Calculated properties

Within PET-OMat-S (machine-learned potential), Ca2PdInN (P4/mmm) is found to have a volume of 20.3 Å³/atom.
Within PET-OMat-S (machine-learned potential), KMnS2 (I-4m2) (remark: not the ground state) is found to have a volume of 23.4 Å³/atom.
Experiment gives unstrained SrO2 (I4/mmm) a volume of 13.76 Å³/atom (diffraction). Within LDA, strontium dioxide (Cmcm) (uniaxial [100] strain of -3%) is found to have a volume of 16.3 Å³/atom.
Hf2CN (I41/amd) was studied in WC, where its volume equals 11.9 Å³/atom.
caesium tin bromide (I4/mcm) was studied in SevenNet-0+D3(BJ) (machine-learned potential), where its volume equals 38.4 Å³/atom.
In the lab, unstrained SiC (51-layer polytype, R3m) shows a volume of 10.34 Å³/atom (diffraction). Within r2SCAN, carborundum (Imm2) (-1.6% (100) biaxial strain) is found to have a volume of 10.6 Å³/atom.
Within LDA, SrZnBiH (P3m1) is found to have a volume of 20.9 Å³/atom.
Within r2SCAN+rVV10, BaSr2Tl3S3Cl3 (Cm) is found to have a volume of 31.2 Å³/atom.
TiTa2Cr (P4/mmm) was studied in MS0, where its volume equals 15.9 Å³/atom.
Within LDA, ScSn2NbO6 (Amm2) is found to have a volume of 13.2 Å³/atom.
AuAl (Pnma) was studied in LDA, where its volume equals 16.7 Å³/atom.
GaSeCl (P21/m) was studied in SevenNet-0+D3(BJ) (machine-learned potential) (remark: doubtful: it relaxed to a cell whose proportions differ from the given one's by over 8%), where its volume equals 25.5 Å³/atom.
Ti2TaSn (Fm-3m) was studied in MS-B86bl, where its volume equals 17.7 Å³/atom.
Within SCAN, CsLiSe (P4/nmm) is found to have a volume of 29.0 Å³/atom.
Zr2SnPtS8 (P3m1) was studied in rVV10, where its volume equals 22.2 Å³/atom.
Within HSE06, Ga5N2As3 (R3m) (at 6 GPa) is found to have a volume of 17.0 Å³/atom.
Within MACE-MPA-0 (machine-learned potential), Ta2NbWRu2 (Cmmm) (at 15 GPa) is found to have a volume of 15.5 Å³/atom.
SrPtSn2Si (I4mm) was studied in r2SCAN, where its volume equals 23.4 Å³/atom.
Experimentally, SnSe2 (P-3m1) has a volume of 25.74 Å³/atom (diffraction). stannic selenide (Pbcn) was studied in r2SCAN, where its volume equals 26.5 Å³/atom.
Hf3SeS2 (Cmcm) was studied in r2SCAN, where its volume equals 17.7 Å³/atom.
CdZn2SeTe2 (P3m1) was studied in PET-OMat-S+D3(BJ) (machine-learned potential), where its volume equals 28.4 Å³/atom.
As measured, AgAlO2 (P63/mmc) has a volume of 11.09 Å³/atom (diffraction). Within PBEsol, delafossite silver aluminium oxide (R-3m) is found to have a volume of 11.0 Å³/atom.
AuInSb (R-3m) was studied in HSE06, where its volume equals 25.0 Å³/atom.
HfCoGe2 (P4/nmm) was studied in r2SCAN+rVV10, where its volume equals 15.4 Å³/atom.